Calculated properties

Crystal; Space group; System; measured; Method; Computed band gap [eV]
MnHfN2; P63mc; -; -; hybrid DFT (HSE06); 2.35
Mo₄VTiZr₂N₃; #123; -; -; DFT (r2SCAN); 0.00
MoThRa₂O₆; #225; -; -; hybrid DFT (HSE06); 1.20
TcHfO₄; #13; -; -; hybrid DFT (HSE06); 3.27
TiPb₂O₆; #60; -; -; DFT (r2SCAN); 1.17
CaNF; #129; -; -; DFT (r2SCAN); 0.66
Be4In3AlB4S16; P-4; -; -; hybrid DFT (HSE06); 3.10
CuCa₂Se₃; #129; -; -; DFT (r2SCAN); 0.00
Ru₃FeMg₆; #155; -; -; DFT (r2SCAN); 0.00
Al₇Te₁₀; #155; -; -; r2SCAN+rVV10; 1.73
LiNbO3-type zinc metastannate; -; -; band gap = 3.4 eV; hybrid DFT (HSE06); 3.15
ordered Zr₀.₅Ti₀.₅Zn₂; #216; -; -; DFT (r2SCAN); 0.00
VNbTe₂; #13; -; -; hybrid DFT (HSE06); 1.11
TaHfN₃; #63; -; -; DFT (r2SCAN); 0.00
Ni₉N; #12; -; -; DFT (r2SCAN); 0.00
RuBiO₄; #15; -; -; hybrid DFT (HSE06); 1.20
aluminum orthophosphate; #14; -; AlPO4 (phase not stated): optical gap = 8.1 eV; hybrid DFT (HSE06); 7.44
TcVO₄; #109; -; -; r2SCANh; 1.09
Mo₃VMgN₆; #162; -; -; DFT (r2SCAN); 0.00
Rb₃Y₂As₃O₁₂; #15; -; -; DD-RSH-CAM with spin-orbit coupling; 8.68
palladium selenite; #11; -; PdSeO3 (P21/m): optical gap = 2.71 eV (nanostructure, 2 layers, UV-vis absorption); hybrid DFT (HSE06); 2.74
(SCl3)(ICl4); P21/c; -; -; rev-vdW-DF2; 1.67
Os₂CuO₆; #71; -; -; r2SCAN+U; 0.00
dicopper antimonide; #225; no spin; Cu2Sb (P4/nmm): band gap = 0 eV (a metal, no gap); r2SCAN+rVV10; 0.00